Computed values

MgIr3 (space group Imm2) was studied in r2SCAN, where its atomic volume equals 14.4 A^3/atom. In3AlAs4 (indium aluminum arsenide) (space group P-43m, no. 215) was studied in r²SCAN+rVV10, where its density equals 5.23 g/cm³, its formation energy with respect to competing phases equals 8 meV atom⁻¹ and its cohesive energy equals 3.41 eV per atom. The (310) surface of Rh2Pt7 intermetallic (space group C2/m, no. 12) was studied in r²SCAN+rVV10, where its surface energy per unit area equals 2.17 J m⁻². Within HSE06 with spin-orbit coupling, Ga2AlN3 (space group Cmc21) is found to have a spin splitting at the bottom of the conduction band with the HSE06 hybrid functional of 0.000 meV, a HSE06 band gap including spin-orbit coupling of 3.85 eV, a HSE06 VB-edge uniaxial spin fraction of 98 %, a HSE06 spin splitting at the valence band maximum of 0.000 meV, a VBM k-linear spin-splitting strength (HSE06+SOC) of 0.12 eV Å and a CBM k-linear spin-splitting strength (HSE06+SOC) of 0.01 eV Å. Experiment gives Ga2AlN3 (alloy, P63mc) a band gap of 4.09 eV (film, photoluminescence peak). Within r²SCAN, with independent particles, Fe3GaGe2 (iron gallium germanide) (space group P6/mmm, no. 191) is found to have an imaginary part of the film's refractive index at 365 nm of 2.43 and an optical constant n of the film at a wavelength of 365 nm of 2.73. Within r²SCAN+rVV10, ZrTaO4 (space group P21/c) is found to have an E_f of -3.25 eV per atom. Hf4AlC3 (hafnium aluminum carbide) (space group P6_3/mmc, no. 194) was studied in r2SCAN, where its rms group velocity of electrons at the Fermi energy equals 6.25 10⁵ m/s, its plasma frequency along the a axis equals 3.90 eV, its plasma frequency along the b axis equals 3.90 eV and its plasma frequency for light polarized along c equals 1.90 eV. Ta2MnB2 (tantalum manganese boride) (space group P4/mbm, no. 127) was studied in Meep, on r²SCAN+rVV10, where its wire-grid PER at 248 nm equals 34.6 dB and its wire-grid transmission for the passed polarisation at 248 nm equals 45 %.